D03 Fe3Co (Fm-3m, No. 225) by r2SCAN+rVV10 => net magnetic moment μ 2.44 Bohr magnetons per atom; vs lab value: Fe0.75Co0.25 (alloy, Im-3m): saturation moment per atom = 2.45 μB (magnetization)
CoNi2 (P-3m1, No. 164), (0001) surface, film thickness 18.0 Å by GGA-PBEsol => net magnetic moment μ 1.00 Bohr magnetons per atom